| Crystal | Symmetry | Case | Method | Result | measured |
|---|---|---|---|---|---|
| TaAlCo4 | F-43m | - | HSE06 | N(E) within ~0.2 eV of E_F 0.575 states/eV per atom | - |
| chalcopyrite silver selenogallate | - | +0.8% strain applied along the [110] axis | optB86b-vdW | theoretical band gap 0.21 eV | unstrained AgGaSe2 (I-42d): band gap 1.83 eV |